Re3C (space group R-3c) | r2SCAN | enthalpy of formation 0.19 eV/atom
K2Cu4O3 (space group I4/mmm) | r²SCAN+U | enthalpy of formation -0.90 eV/atom
LiMgMn2GeAs (space group Pmma) | r2SCAN | enthalpy of formation -0.48 eV/atom
Hf$_{3}$Y$_{2}$La$_{2}$O$_{12}$ (space group P$\bar{1}$, #2) | HSE06 | enthalpy of formation -3.65 eV/atom
zeta-vanadia (space group C2/m, #12) | r²SCAN+U | enthalpy of formation -2.26 eV/atom; vs measured: V2O5 (Pmmn): formation enthalpy -1551 kJ/mol (powder, 298 K, standard enthalpy quoted from the CRC Handbook)
LuS$_{2}$ (space group P4/nmm, #129) | r²SCAN+rVV10 | enthalpy of formation -1.86 eV/atom
moganite (silicon dioxide) | r2SCAN | enthalpy of formation -3.02 eV/atom; vs measured: SiO2 (low quartz (α), P3121): formation enthalpy -910.7 kJ/mol (298 K)
Sr(ClO3)2 (space group P21) | r2SCAN | enthalpy of formation -0.83 eV/atom; vs measured: Sr(ClO3)2 (Fdd2): formation enthalpy -766 kJ/mol (single crystal, 298 K)
Sb2Te7 (space group C2/m), no spin | rev-vdW-DF2 | enthalpy of formation -0.01 eV/atom
Be$_{3}$Y$_{2}$B$_{6}$O$_{15}$ (space group Cc, #9) | r²SCAN+rVV10 | enthalpy of formation -2.98 eV/atom
SnIn$_{3}$Ni$_{2}$O$_{8}$ (space group C2/m, #12) | r2SCAN | enthalpy of formation -1.54 eV/atom
Hf$_{2}$CN (space group P4/mmm, #123) | r2SCAN | enthalpy of formation -1.58 eV/atom
Zr$_{4}$MgN$_{6}$ (space group C2/c, #15) | r2SCAN | enthalpy of formation -1.69 eV/atom
BeSnO3 (space group Cmcm) | r2SCAN | enthalpy of formation -2.15 eV/atom
Al$_{4}$Ga$_{3}$AgTl$_{2}$S$_{12}$ (space group P2$_{1}$, #4) | r2SCAN | enthalpy of formation -0.97 eV/atom
Na2MgSn (space group P63/mmc) | r²SCAN+rVV10 | enthalpy of formation -0.28 eV/atom
MoBSe (space group P$\bar{3}$m1, #164) | r2SCAN | enthalpy of formation -0.49 eV/atom
AlGa (space group P$\bar{3}$m1, #164) | r2SCAN | enthalpy of formation 0.05 eV/atom
KBiF4 (space group Pnma) | r2SCAN | enthalpy of formation -2.79 eV/atom
Al$_{3}$Ga$_{2}$YLa$_{2}$O$_{12}$ (space group I4$_{1}$/acd, #142) | r2SCAN | enthalpy of formation -3.21 eV/atom
Sr4NiCu3 (space group P-6m2) | r2SCAN | enthalpy of formation -0.06 eV/atom
Ni$_{2}$Te (space group Pnma, #62) | r2SCAN | enthalpy of formation -0.05 eV/atom
GeSi$_{3}$ (space group Pna2$_{1}$, #33) | r2SCAN | enthalpy of formation 0.02 eV/atom
palladium dichloride (space group P2$_{1}$/c, #14) | r2SCAN | enthalpy of formation -0.67 eV/atom; vs measured: PdCl2 (Pnnm): formation enthalpy -189.9 kJ/mol (298 K)
Al$_{4}$GaAg$_{3}$ (space group R$\bar{3}$m, #166) | r2SCAN | enthalpy of formation 0.02 eV/atom
CaSi4(CN2)3N4 (space group P2) | PBE0 | enthalpy of formation -0.70 eV/atom
Na2AgCu3O6 (space group P-1) | r²SCAN+U | enthalpy of formation -0.87 eV/atom
Re$_{2}$W$_{4}$C$_{5}$ (space group P6$_{3}$/mmc, #194), spin polarization neglected | r2SCAN | enthalpy of formation -0.14 eV/atom
TaOBr3 (space group P42/mnm) | r2SCAN | enthalpy of formation -1.66 eV/atom
Nb$_{2}$LaCaO$_{3}$N$_{3}$ (space group Pmc2$_{1}$, #26) | HSE06 | enthalpy of formation -2.18 eV/atom
BiLiCs$_{2}$O$_{3}$ (space group P2$_{1}$/m, #11) | HSE06 | enthalpy of formation -1.40 eV/atom
HgCd2ZnAs4 (space group P21) | HSE06 | enthalpy of formation -0.09 eV/atom